{"formula": "FeSi-type ruthenium monosilicide", "sg": "No. 198", "case": "pressurized to 1.5 GPa", "experimental value": "RuSi (P213) at ambient pressure: band gap 0.31 eV (activated resistivity)", "xc": "GW (G0W0@PBE)", "remark": "doubtful: the step to a band edge, which was taken from another method's bands, may not hold here", "calculated bandgap energy [eV]": 0.34}